According to GGA-PBE, ordered Mg$_{0.5}$Zn$_{0.5}$O (space group P3m1, #156) (under biaxial strain of -1% in the (0001) plane) has a static dielectric constant κ of 7.7.
According to PET-OMAD-S (machine-learned potential), Mg$_{4}$As$_{2}$O$_{9}$ (space group P-3c1, #165) (under biaxial strain of -3.6% in the (0001) plane) has an average volume per atom of 9.5 Å³ per atom.
According to LDA, InCuGeS$_{4}$ (space group I-4, #82) (under biaxial strain of -2.4% in the (001) plane) has a computed energy band gap of 1.13 eV.
According to EAM (force field), FeNi$_{3}$ (space group R-3m, #166) (-2.4% axial strain in the [0001] direction) has an energy relative to the unstrained structure of 5.927 meV per atom and a uniaxial stress σ (positive in tension) of -7.212 GPa.
According to TPSS, a sheet of CdInAlTe4 has a harmonic average of the effective mass of holes over crystal directions of 0.454 m₀.
At the MACE-MPA-0 (machine-learned potential) level, Ta2NbVO10 (space group Pm) shows an average volume per atom of 13.9 Å³ per atom.
At the SCAN level, Sc3InN4 (space group I4/mmm) shows an electron band mass of 0.34 m₀.
According to WC, Ca$_{3}$GeSe$_{4}$ (space group Pmmm, #47) has a computed minimum direct band gap of 1.413 eV.
At the GGA-PBE level, Si$_{5}$C$_{3}$Ge$_{2}$ (space group R3m, #160) shows a computed energy band gap of 0.00 eV.
According to MACE-MPA-0 (machine-learned potential), δ-H$_{3}$AlO$_{3}$ (under biaxial strain of +2% in the (001) plane) has an average volume per atom of 7.2 Å³ per atom. Measurements on unstrained H3AlO3 (P21/c) find a volume of 7.54 Å³/atom (diffraction).
At the GGA-PBEsol level, indium metal (space group Im-3m, #229) (pressurized to 1 GPa) shows an average volume per atom of 24.9 Å³ per atom. Experiment gives In (I4/mmm) at ambient pressure a volume of 26.02 Å³/atom (diffraction).
According to GGA-PBE, HfSi$_{3}$C$_{4}$ (space group Pm, #6) (pressurized to 3 GPa) has a DOS near E$_{F}$ (about ±0.2 eV) of 0.228 states/eV per atom.
At the vdW-DF-cx level, T2-V$_{5}$B$_{2}$Si shows a DOS near E$_{F}$ (about ±0.4 eV) of 0.470 states/eV per atom.
At the GGA-PBE level, Mn2SeSO8 (space group Amm2) (+2% biaxial strain in the (001) plane, other dimensions held) shows a total magnetic moment per atom of 0.83 μ_B/atom.
At the GFN1-xTB (tight binding) level, AlGaP2 (space group P-4m2) (-3% biaxial strain in the (001) plane) shows an average volume per atom of 21.2 Å³ per atom.
According to PET-OMat-S (machine-learned potential), Si2CGe (space group P3m1) (-1% biaxial strain in the (0001) plane) has an average volume per atom of 15.2 Å³ per atom.